MgHgSeS (R3m); r²SCAN and r²SCAN+rVV10; low-frequency dielectric constant 12
Sc₂(TeO₃)₃ (scandium tellurite) (P2₁/c); r²SCAN; low-frequency dielectric constant 13
ordered Hg₀.₂₅Zn₀.₇₅S (P-43m); r²SCAN; low-frequency dielectric constant 11
ordered Sc₀.₂₅Al₀.₇₅N (Cm); r²SCAN; low-frequency dielectric constant 10; vs measured: Sc0.25Al0.75N (alloy, wurtzite, P63mc): static permittivity = 22 (film, along c, 300 K, capacitance-voltage)
K₂MoCl₆ (potassium hexachloromolybdate(IV)) (C2/m); r²SCAN+U+rVV10 and HSE06 (remark: has imaginary modes); low-frequency dielectric constant 7
Ba₃GeS₅ (Pnma); r²SCAN and r²SCAN+rVV10; low-frequency dielectric constant 13
half-Heusler DyNiBi; r²SCAN; low-frequency dielectric constant 23
ZnCrO₄ (zinc chromate) (Cmcm); r²SCAN; low-frequency dielectric constant 10
Rb₂Ga₂P₂S₉ (Pmn2₁); r²SCAN and r²SCAN+rVV10; low-frequency dielectric constant 6
AgZnAsS₃ (Cc); r²SCAN; low-frequency dielectric constant 12
Tl3VSe4 (I-43m); r²SCAN and r²SCAN+rVV10; low-frequency dielectric constant 21
6H-perovskite Ba₃NiRu₂O₉; r²SCAN+U and PBEsol+U; low-frequency dielectric constant 19
MnP₂S₆ (C2); r²SCAN+rVV10 and HSE06; low-frequency dielectric constant 11
LaSeF (lanthanum fluoride selenide) (P-6m2); r²SCAN; low-frequency dielectric constant 17
LuY₃O₆ (C2); r²SCAN; low-frequency dielectric constant 13
Gd(SO₄)(OH) (P2₁/c); r²SCAN and HSE06; low-frequency dielectric constant 10
FeHC₅O₄ (C2/m); r²SCAN+U and HSE06; low-frequency dielectric constant 6
VO₂ (vanadium dioxide) (Pbca); r²SCAN+U and HSE06; low-frequency dielectric constant 26; vs measured: VO2 (monoclinic, P21/c): static permittivity = 30 (low-temperature insulating phase, approximate)
BaPb₂BrF₅ (P4/nmm); r²SCAN; low-frequency dielectric constant 22
BaCr₂(P₂O₇)₂ (P-1); r²SCAN+U and HSE06; low-frequency dielectric constant 7
Ba₅Gd₈Zn₄O₂₁ (I4/m); r²SCAN and HSE06; low-frequency dielectric constant 20
RbAu(IO₃)₄ (C2); r²SCAN; low-frequency dielectric constant 8
KLaSiS4 (P21); r²SCAN and r²SCAN+rVV10; low-frequency dielectric constant 11
In₂SnSe₅ (P1); r²SCAN and r²SCAN+rVV10; low-frequency dielectric constant 11
CaCu3Ti4O12 (Im-3); r²SCAN and HSE06; low-frequency dielectric constant 138; vs measured: static permittivity = 110 (ceramic, bulk grain response, low temperature, approximate, about 90% dense, impedance spectroscopy)
RbAg₃Cd(CN)₆ (P312); r²SCAN; low-frequency dielectric constant 5
beta1-potassium hexafluorouranate(IV); r²SCAN+U and HSE06; low-frequency dielectric constant 8
Co₃Fe(PO₄)₄ (Pm); r²SCAN+U and HSE06; low-frequency dielectric constant 13
K₃B₃O₄(OH)₄·2H₂O (Cmc2₁); r²SCAN; low-frequency dielectric constant 6
β-tellurium dioxide (Pbca); r²SCAN and r²SCAN+rVV10; low-frequency dielectric constant 13; vs measured: TeO2 (P41212): static permittivity = 23.4 (single crystal, 298 K)
AgGaSnSe₄ (I-4); r²SCAN and r²SCAN+rVV10; low-frequency dielectric constant 10
Y₂O₂(CN₂) (yttrium oxycyanamide) (P6₃/mmc); r²SCAN; low-frequency dielectric constant 11